r²SCAN with spin–orbit coupling run on Cs3Rb2KI6 [C2/m] finished: valence-band spin splitting = 0.00 meV, k-linear spin-splitting coefficient of the valence band = 0.00 eV Å, conduction-electron spin splitting = 0.00 meV, CB spin-splitting coefficient α = 0.00 eV Å
r2SCAN run on Sr2Cu3GaSn4 [P-4m2] finished: bare intraband plasma frequency ħω_p = 4.75 eV, minimum unscreened plasma energy over polarizations = 2.95 eV, first (lowest) plasmon energy = 12.53 eV, solar absorptance αs (opaque) = 42 %, daylight transmittance of a 10 nm film = 26 %, energy width ΔE of the hyperbolic window = 0.00 eV
r2SCAN run on CaIn5 [Cmmm] finished: bulk elastic modulus = 42 GPa
r²SCAN+rVV10 run on C3H14F2N2O13S2U2 [P21] finished: V/N = 10.2 Å3/atom [observed: volume 10.41 Å³/atom (150 K, diffraction)]
r2SCAN run on CaMg8Pd4 [I4/mmm] finished: interband contribution to ε2 at 0.5 eV = 109, interband contribution to ε2 at 0.75 eV = 43, interband contribution to ε2 at 1 eV = 24, interband contribution to ε2 at 1.25 eV = 18, interband contribution to ε2 at 1.5 eV = 13, interband contribution to ε2 at 2 eV = 10
r2SCAN run on ZrIr5Al4 [P4/mmm] finished: elastic modulus c11 = 423 GPa, elastic modulus c12 = 135 GPa, elastic modulus c13 = 163 GPa, elastic modulus c33 = 418 GPa, elastic modulus c44 = 123 GPa, elastic modulus c66 = 117 GPa
r2SCAN run on RhBiSb [P21/c] finished: reflectance (λ = 450 nm) = 58 %, reflectance (λ = 550 nm) = 55 %, reflectance (λ = 633 nm) = 53 %, reflectance (λ = 650 nm) = 52 %
r2SCAN run on Mg4Zn3In [P4/mmm] finished: spectral position of the reflectivity minimum = 570 nm, R_min at the reflectivity dip = 71 %